Computed values

- NbLi₆AsO₈ in P2: GGA-PBEsol calculated lowest direct bandgap 3.442 eV
- La2ScAlO6 in P4/mmm, on the lattice of La2LuAlO6: LAK calculated lowest direct bandgap 3.317 eV
- rocksalt barium monosulfide: RPBE calculated lowest direct bandgap 2.410 eV [experimental value: smallest direct gap = 3.94 eV (NaCl type, single crystal, 2 K, direct gap at X point)]
- ZnNaCO₃F in P6̄m2, external pressure of 2 GPa: HSE06@PBE calculated lowest direct bandgap 4.034 eV
- ordered Si₀.₅Ge₀.₅ in I4̄m2, (001) plane strained biaxially by -2.4%, remaining dimensions unchanged: HSE06@PBE calculated lowest direct bandgap 1.151 eV
- RbNbO3 in P4mm: TPSS calculated lowest direct bandgap 2.511 eV
- orthorhombic sodium metatantalate in Pnma: GGA-PBEsol calculated lowest direct bandgap 2.647 eV [experimental value: band gap = 4.0 eV (orthorhombic perovskite)]
- HfPtS4 in P2/m, -1% biaxial strain in the (100) plane: GW (G₀W₀@PBE) (remark: doubtful: the step to a band edge, which was taken from another method's bands, may not hold here) calculated lowest direct bandgap 1.461 eV
- wurtzite cadmium(II) telluride, -1% [0001] uniaxial strain: GGA-PBE calculated lowest direct bandgap 0.647 eV [experimental value: CdTe (P63mc): band gap = 1.47 eV (film, UV-Vis absorption)]
- triclinic dimagnesium diborate: PBE0@PBE calculated lowest direct bandgap 7.813 eV
- CsCl-type CsAu in Pm-3m, at 8 GPa: GGA-PBE calculated lowest direct bandgap 0.670 eV
- germanium(II) iodide, sheet: WC calculated lowest direct bandgap 2.495 eV
- ZnSnCdO₃ in Pmm2: HSE06@PBE calculated lowest direct bandgap 1.519 eV
- ordered AlP₀.₅Sb₀.₅ in P3m1: GW (G₀W₀@PBE) calculated lowest direct bandgap 0.797 eV
- In₆P₅As in C222: GGA-PBE calculated lowest direct bandgap 0.266 eV
- zinc telluride in P6₄22: PW91 calculated lowest direct bandgap 0.275 eV [experimental value: ZnTe (F-43m): band gap = 2.26 eV]
- tetragonal PbTiO3 in P4mm: PBE0 calculated lowest direct bandgap 4.584 eV
- cubic boron monoarsenide in F4̄3m: PBE0@PBE calculated lowest direct bandgap 4.724 eV [experimental value: smallest direct gap = 4.12 eV (298 K, ellipsometry)]
- InBAsP in Pmn21, -2.4% biaxial strain in the (001) plane, other dimensions held: HSE06@PBE calculated lowest direct bandgap 0.828 eV
- Mg3Zn3Ga4N8 in C2, on the lattice of Mg3Zn3Al4N8: GGA-PBEsol calculated lowest direct bandgap 1.270 eV
- Cd₃SeTe₂ in P3m1, external pressure of 6 GPa: GW (G₀W₀@PBE) calculated lowest direct bandgap 1.130 eV
- zircon-type ScPO4 in I41/amd: HSE06 hybrid DFT calculated lowest direct bandgap 7.135 eV
- zincblende aluminium nitride, (110) plane strained biaxially by +1.6%, remaining dimensions unchanged: PBE+D3(BJ) calculated lowest direct bandgap 3.652 eV [experimental value: AlN (F-43m): smallest direct gap = 5.93 eV (film, spectroscopic ellipsometry)]
- rocksalt strontium monosulfide in Fm3̄m: LAK calculated lowest direct bandgap 3.610 eV [experimental value: smallest direct gap = 4.83 eV (NaCl type, single crystal, 2 K, direct gap at X point)]